First-principles data

| Compound | Space group | Case | Theory | Remark | Result | experiment |
|---|---|---|---|---|---|---|
| ordered In0.2Ga0.2Al0.6N | R3m, #160 | - | r²SCAN+D3(BJ) | doubtful: it includes the strain energy of another functional's geometry | formation energy from the elements -1.08 eV per atom | - |
| ordered Ge0.25Si0.75 | P2/m, #10 | -0.5% (010) biaxial strain | HISS | - | calculated band gap Eg 0.95 eV | - |
| In4NPAs2 | Amm2, #38 | - | PET-MAD-S 1.6 (machine-learned potential) | - | G_VRH 28.85 GPa; E_VRH 76.06 GPa; Poisson's ratio from the Hill-averaged bulk and shear moduli 0.318; Vickers hardness (empirical model) 4.357 GPa; aggregate compressional wave velocity VP 4.380 km s⁻¹; transverse sound velocity vt of the polycrystalline aggregate 2.262 km s⁻¹ | - |
| Ca2SrWO6 | C2/m | - | DFT (PBEsol) | without LO-TO splitting | ω_max(Γ) 794 cm⁻¹ | - |
| ordered CdS0.25Se0.25Te0.5 | P-42m, #111 | - | DFT (r2SCAN) | - | cell volume per atom 31.0 Å³/atom | - |
| MgY2F8 | C2/m | +3% uniaxial strain along [010], other dimensions held | revPBE0 | - | calculated band gap Eg 10.42 eV | - |
| Pb2AgBr5 | C2/c, #15 | at p = 1 GPa | DFT (r2SCAN) | - | lattice parameter a 16.56 Å; b-axis lattice constant 7.052 Å; unit-cell parameter c 7.971 Å; D_calc 6.617 g/cm3; ⟨dNN⟩ 2.888 Å; minimum first-shell distance around Pb 2.953 Å | Pb2AgBr5 (C2/c): a = 16.697, b = 7.053, c = 7.982 Å (crystal structure determination, on the paper's own axes) |
| rock-salt YAs | - | - | DFT (LDA) | - | G_VRH 58.14 GPa; E_VRH 142.9 GPa; elastic stiffness coefficient c11 215.9 GPa; elastic stiffness coefficient c12 24.05 GPa; elastic stiffness coefficient c44 41.08 GPa; largest normal-mode wavenumber at the simulation cell's Brillouin-zone center 208.8 cm⁻¹ | - |
| ordered Mg0.5Cd0.5CN2 | R-3m, #166 | 1/1 SL | PET-OMat-S (machine-learned potential) | - | elastic stiffness coefficient c44 15.48 GPa; Poisson's ratio from the Hill-averaged bulk and shear moduli 0.353 | - |
| HgF | I4/mmm | - | rVV10 | without LO-TO splitting | ω_max(Γ) 315 cm⁻¹ | - |
| Y2Ge2O7 | C2/m, #12 | under biaxial strain of +2% in the (001) plane, other dimensions fixed | G0W0+BSE | - | index of refraction at 589 nm (excitons included) 1.873 | unstrained Y2Ge2O7 (P41212): refractive index = 1.84 |
| ZnPd2Cr | Fmmm, #69 | - | DFT (r2SCAN) | - | cell volume per atom 14.4 Å³/atom | - |